DFT results

With HSE06, we obtain for a two-dimensional crystal of copper tungsten sulfide (Cu₂WS₄) an ionization potential of 6.4 eV.
Calculations on cesium manganese chloride (CsMnCl₃) (R3̄m) (-1.5% uniaxial strain along [1-100]) with PBEsol (remark: not the ground state) yield a volume of 27 Å³ per atom. Experimentally, unstrained CsMnCl3 (R-3m) has a volume of 27.94 Å³/atom (diffraction).
Calculations on TaNbC (P3̄m1) (+1.5% biaxial strain in the (11-20) plane, other dimensions held) with PBE yield a mean distance to the nearest neighbour of 2.205 Å, a shortest distance from C to its first shell of neighbours of 2.201 Å and a longest distance from C to its first shell of neighbours of 2.231 Å.
With PBE, we obtain for cubic barium zirconate (on the lattice of SrZrO3) (remark: doubtful) a hole mass (harmonic mean over directions) of 1.192 m_e.
With rev-vdW-DF2, we obtain for AlBN₂ (C2/m) (at 3 GPa) a lattice constant a of 12.48 Å, a lattice constant b of 2.735 Å, a lattice constant c of 5.010 Å, a density of 2.731 g/cm³, a mean distance to the nearest neighbour of 1.533 Å and a shortest distance from N to its first shell of neighbours of 1.415 Å.
With RPBE+D3, we obtain for MgCdZn2Se4 (Pm) a theoretical band gap of 1.3 eV.
Calculations on WZ indium arsenide with PBEsol (remark: without LO-TO splitting) yield a top optical phonon of 211 cm⁻¹. Measurements on InAs (P63mc) find a highest zone-centre phonon of 217.2 cm⁻¹ (nanostructure, 78 K, Raman scattering).
Calculations on cubic perovskite lead metastannate with LDA yield a volume of 13 Å³ per atom. As measured, PbSnO3 (Fd-3m) has a volume of 15.39 Å³/atom (diffraction).
Calculations on chromium monosilicide (CrSi) (P6₃/mmc) (spins alternating (0001) planes) with r2SCAN (remark: doubtful: it includes the strain energy of another functional's geometry) yield an energy relative to the ferromagnetic start of 17.00 meV per Cr atom.
With vdW-DF-C09, we obtain for W2SSe3 (P3m1) (-1.5% uniaxial strain along [1-100]) a theoretical band gap of 0.8 eV.
With GW (G₀W₀@PBE), we obtain for magnesium sulfide (MgS) (P6₃mc) a theoretical smallest direct gap of 4.926 eV.
With PW91, we obtain for Mg4ZnO5 (I4/mmm) (remark: doubtful: it includes the strain energy of another functional's geometry) an energy of formation of -2.5 eV per atom.
Calculations on AlB3N2As2 (Pmm2) with PBEsol (remark: doubtful: it includes the strain energy of another functional's geometry) yield an energy of formation of -0.1 eV per atom.
With PBE, we obtain for NaCrSe₂ (R3̄m) a largest spin moment on one atom of 3.011 μB. Experimentally, it has an ordered moment of 2.36 μB (for Cr, powder neutron diffraction).
Calculations on Ba₂ZrSnO₆ (P4/mmm) (-3% uniaxial strain along [001], other dimensions held) with PBEsol yield a theoretical smallest direct gap of 3.007 eV. As measured, unstrained BaZr0.5Sn0.5O3 (alloy, Pm-3m) has a band gap of 4.2 eV (UV-vis diffuse reflectance at room temperature).
With HSE06@PBE, we obtain for Mg₂CdHgTe₄ (Cm) (+1.5% biaxial strain in the (001) plane, other dimensions held) a theoretical band gap of 1.6 eV.
Calculations on CsRbH₂ (R3̄m) with WC yield a theoretical band gap of 2.4 eV.
With r2SCAN, we obtain for WNi (P4/mmm) (+1.6% biaxial strain in the (001) plane) (remark: doubtful) an energy relative to the unstrained cell of 8.554 meV/atom.
Calculations on NaBiO₂ (P4mm) with HSE06@PBE yield a theoretical smallest direct gap of 2.068 eV.
With MACE-MPA-0 (machine-learned potential), we obtain for Ti₂GeO₆ (C2) a shear modulus (Hill average) of 17.01 GPa, a Young's modulus (Hill average) of 39.45 GPa, a Poisson's ratio (Hill average) of 0.160, a longitudinal speed of sound in a polycrystal of 3.956 km/s, a transverse speed of sound in a polycrystal of 2.518 km/s and an elastic Debye temperature of 313.4 K.
Calculations on a two-dimensional crystal of indium monosulfide (InS) (-0.8% uniaxial strain in its plane, at right angles to a shortest lattice vector) with PBE+D2 yield an ionization potential of 6.4 eV.
With PET-MAD-S 1.6 (machine-learned potential), we obtain for Al3AsSb2 (Imm2) a lowest optical phonon at the zone centre (negative if imaginary) of 67.67 cm⁻¹.
With MACE-MPA-0+D3(BJ) (machine-learned potential), we obtain for BaCaTi₂O₆ (Imm2) (-2% biaxial strain in the (001) plane) a volume of 12 Å³ per atom.
Calculations on L12 LaPb₃ (Pm3̄m) with PBEsol (remark: without LO-TO splitting) yield a top optical phonon of 120 cm⁻¹.
With PET-OMAD-S (machine-learned potential), we obtain for Ba₂TiSnO₆ (Fm3̄m) (+0.75% biaxial strain in the (110) plane) a volume of 13 Å³ per atom.
Calculations on BaSnHfTiO6 (F-43m) with LAK yield a mean electron mass of 0.79 electron masses.
Calculations on rock-salt CsBr (Fm-3m) with PBEsol yield a density of 3.787 g/cm³, a mean distance to the nearest neighbour of 3.600 Å, a lattice constant a of 7.200 Å and a mean distance from the Cs site to its 6 nearest neighbours of 3.600 Å. As measured, it has a = 7.23 Å (β, rock-salt). As measured, CsBr (Pm-3m) has a density of 4.44 g/cm³ (Tl-activated scintillator).
With r2SCAN, we obtain for AlB₅N₅P (P3m1) a density of states within about 0.4 eV of the Fermi level of 0.263 states/eV per atom.
With r2SCAN, we obtain for MgZn₂S₃ (P3m1) a volume of 21 Å³ per atom.
With LDA, we obtain for Heusler TiCo2Sn (Fm-3m) a lattice constant a of 5.940 Å, a density of 9.012 g/cm³ and a mean distance to the nearest neighbour of 2.572 Å. When TiCo2Sn (Fm-3m) is measured, a = 6.067 Å (diffraction) and the density is 8.49 g/cm³ (AlCu2Mn type, X-ray density).
With LDA, we obtain for Cu₃CTe (Pmmm) a volume of 14 Å³ per atom.
Calculations on Si₂CGe (P4̄m2) (-1% biaxial strain in the (001) plane) with PBE yield a density of states within about 0.2 eV of the Fermi level of 0.221 states/eV per atom, an energy relative to the unstrained cell of 2.073 meV/atom and a mean in-plane stress, positive in tension of -2.221 GPa.